We ran rev-vdW-DF2 on ZrTa3Nb4N8 (space group P3m1) (+1% biaxial strain in the (0001) plane, other dimensions held) and found that its theoretical band-gap energy is 0.00 eV.

When orthorhombic Pb3ZrTi2O9 (space group Cmm2, orthorhombic) (shear strain of +2.25% between the [010] and [100] directions) is calculated with PBE, the mean nearest-neighbour (NN) spacing is 2.016 Å, the shortest Pb nearest-neighbour distance is 2.479 Å and the largest Pb–ligand distance in the first coordination shell is 2.905 Å.

We ran r2SCAN on rhombohedral ScIn2GaO6 (space group R3, rhombohedral) and found that its lowest ω_opt(Γ) (< 0 if imaginary) is 141.9 1/cm.

When trigonal ordered In0.25Al0.75N (space group P3m1, trigonal) (pressure: 4 GPa) is calculated with PBE+D4, the effective mass of electrons is 0.28 mₑ.

When HfTiTa2Si8 (space group Pm) is calculated with revPBE, the N(E) within ~0.4 eV of E_F is 0.407 states/eV per atom.

When hexagonal ordered Ge0.75Si0.25 (space group P-6m2, hexagonal) (+1.5% strain applied along the [0001] axis) is calculated with GFN1-xTB (tight binding) (remark: without LO-TO splitting), the top zone-centre optical mode is 324 1/cm.

We ran PBE on rhombohedral PbSc2B2O7 (space group R32, rhombohedral) (-2% strain applied along the [0001] axis) and found that its theoretical minimum direct band gap is 4.300 eV.

We ran SCAN on tetragonal YNi2P2C (space group I4/mmm, tetragonal) and found that its N(E) within ~0.2 eV of E_F is 0.486 states/eV per atom.

When calcite (calcium carbonate) is calculated with WC, the orientationally averaged effective hole mass (harmonic average) is 2.381 mₑ.

We ran MACE-MPA-0 (machine-learned potential) on trigonal ordered ZnS0.875Se0.125 (space group P3m1, trigonal) (-0.75% isotropic strain within the (0001) plane) and found that its energy relative to the unstrained structure is 1.054 meV/atom and its mean in-plane stress (negative in compression) is -1.103 GPa.

We ran r2SCAN on triclinic ordered In0.5Al0.5Sb0.25P0.25As0.5 (space group P1, triclinic) (ordering with P1 symmetry, 56% of pairs unlike) and found that its theoretical band-gap energy is 0.90 eV.

We ran PBEsol on rhombohedral Ge3SiC (space group R3m, rhombohedral) (-2% strain applied along the [0001] axis) and found that its volume is 17.6 Å3/atom.

When ZnTe (zinc telluride) (+1% isotropic strain within the (001) plane) is calculated with PBE, the energy relative to the unstrained structure is 0.987 meV/atom and the mean in-plane stress (negative in compression) is 0.587 GPa.

When TaP (space group P-6m2) is calculated with vdW-DF-C09, the theoretical band-gap energy is 0.00 eV. As measured, TaP (I41md) has a band gap of 0 eV (metallic, no gap).

We ran PBE on tetragonal Y4Co2NiAl16 (space group P4/mmm, tetragonal) and found that its net magnetic moment μ is 0.00 μ_B/atom.

When YInGa2O6 (space group P-3m1) (+1.5% biaxial strain in the (0001) plane) is calculated with LAK, the effective mass of electrons is 0.34 mₑ.

We ran PBEsol on hexagonal TaN (tantalum nitride) (space group P63/mmc, hexagonal) (-4.5% isotropic strain within the (0001) plane) and found that its lowest ω_opt(Γ) (< 0 if imaginary) is 160.1 1/cm.

When hexagonal Mg2Ti3O8 (space group P63mc, hexagonal) (-1.5% strain applied along the [0001] axis) is calculated with SevenNet-l3i5 (machine-learned potential), the volume is 11.1 Å3/atom.

We ran PET-OMat-S (machine-learned potential) on rhombohedral Na3YCl6 (sodium yttrium chloride) (space group R-3, rhombohedral) and found that its E − E(P21/c) is -2.54 meV/atom.

When InN (indium nitride) (under biaxial strain of +3% in the (0001) plane, other dimensions fixed) is calculated with HSEsol (remark: doubtful: the step to a band edge, which was taken from another method's bands, may not hold here), the theoretical band-gap energy is 0.35 eV. When unstrained InN (P63mc) is measured, the band gap is 0.68 eV (300 K, direct).

We ran rev-vdW-DF2 on trigonal ordered TiMoSe0.5Te3.5 (space group P3m1, trigonal) (-0.8% isotropic strain within the (0001) plane) and found that its unit cell dimension a is 3.579 Å, its c lattice constant is 27.60 Å, its theoretical density is 6.834 g/cm^3, its mean nearest-neighbour (NN) spacing is 2.720 Å, its shortest Mo nearest-neighbour distance is 2.741 Å and its largest Mo–ligand distance in the first coordination shell is 2.745 Å.

We ran WC on a sheet of Hf2VSe6 (-1.2% biaxial strain in its plane) and found that its E_vac − E_F is 5.35 eV.

We ran LDA on InGa2AlO6 (space group Cm) (remark: doubtful: it includes the strain energy of another functional's geometry) and found that its heat of formation is -2.40 eV/atom.

We ran rigid-ion Morse (force field) on tetragonal ordered Ba0.5Ca0.5TiO3 (space group I-42m, tetragonal) (remark: doubtful; without LO-TO splitting) and found that its top zone-centre optical mode is 847 1/cm.

When tetragonal ordered CsCl0.8I0.2 (space group P4/mmm, tetragonal) is calculated with PBE (remark: without LO-TO splitting), the top zone-centre optical mode is 139 1/cm.

We ran AM05 on wolframite-type MgWO4 (space group P2/c) (+1.6% biaxial strain in the (100) plane, other dimensions held) (remark: doubtful) and found that its orientationally averaged effective hole mass (harmonic average) is 2.546 mₑ.

We ran PBEsol on CsO (space group Immm) (+2% uniaxial strain along [001]) and found that its volume is 25.7 Å3/atom. Experiment gives unstrained CsO (Immm) a volume of 26.11 Å³/atom (diffraction).

We ran WC on tetragonal YNi2Ge2 (space group I4/mmm, tetragonal) and found that its volume is 15.7 Å3/atom.

We ran MACE-MPA-0 (machine-learned potential) on hexagonal ordered NiSe0.5S0.5 (space group P-6m2, hexagonal) and found that its lowest ω_opt(Γ) (< 0 if imaginary) is 69.31 1/cm.

We ran LDA on orthorhombic Cs2PbSnI6 (space group Pmc21, orthorhombic) and found that its theoretical minimum direct band gap is 2.063 eV. Experiment gives CsPb0.5Sn0.5I3 (alloy, Pnma) a band gap of 1.34 eV (film, optical absorption).

We ran B3LYP on cubic BP (boron phosphide) (space group F-43m, cubic) (using the BAs cell parameters) and found that its theoretical minimum direct band gap is 4.719 eV. Experimentally, BP (F-43m) has a smallest direct gap of 4.25 eV (film, photo- and electroreflectance).

We ran PBE on m-hafnium oxide (under biaxial strain of +3% in the (100) plane, other dimensions fixed) (remark: doubtful) and found that its effective mass of electrons is 1.36 mₑ.